KLaTiO4 (P4/nmm): theory against experiment

Lattice constant a
- calculated, DFT (r2SCAN): 3.839 Å
- calculated, DFT-PBEsol: 3.819 Å
- expt.: 3.842 Å (298 K, X-ray powder diffraction)

Lattice constant c
- calculated, DFT-PBEsol: 13.41 Å
- calculated, DFT (r2SCAN): 13.49 Å
- expt.: 13.47 Å (298 K, X-ray powder diffraction)

Volume
- calculated, DFT (r2SCAN): 14.19 Å³/atom
- calculated, MACE-MPA-0 (machine-learned potential): 14.62 Å³/atom
- calculated, DFT-PBE: 14.53 Å³/atom
- calculated, PET-OMat-S (machine-learned potential): 14.58 Å³/atom
- calculated, r²SCAN+rVV10: 14.01 Å³/atom
- calculated, CHGNet 0.3.0 (machine-learned potential): 14.57 Å³/atom
- calculated, hybrid DFT (HSE06): 14.15 Å³/atom
- calculated, DFT (LDA): 13.53 Å³/atom
- calculated, SevenNet-0 (machine-learned potential): 14.58 Å³/atom
- calculated, DFT-PBEsol: 13.97 Å³/atom
- calculated, AM05: 14.16 Å³/atom
- calculated, revPBE: 15 Å³/atom
- calculated, PET-MAD-S 1.6 (machine-learned potential): 14.16 Å³/atom
- calculated, MACE-MPA-0+D3(BJ) (machine-learned potential): 14.23 Å³/atom
- expt.: 14.20 Å³/atom (298 K, diffraction)

Band gap
- calculated, hybrid DFT (HSE06): 4.12 eV
- calculated, TASK: 3.28 eV
- calculated, DFT (r2SCAN): 2.90 eV
- calculated, r²SCAN+rVV10: 2.92 eV
- calculated, G0W0 from r²SCAN: 4.71 eV
- calculated, B3LYP: 4.35 eV
- calculated, revPBE: 2.37 eV
- calculated, DFT-PBEsol: 2.40 eV
- calculated, SCAN: 2.93 eV
- calculated, AM05: 2.43 eV
- calculated, DFT (LDA): 2.38 eV
- calculated, TPSS: 2.51 eV
- calculated, DD-r²SCANH with spin-orbit coupling: 5.10 eV
- calculated, DFT-PBE: 2.40 eV
- expt.: 4.09 eV (powder)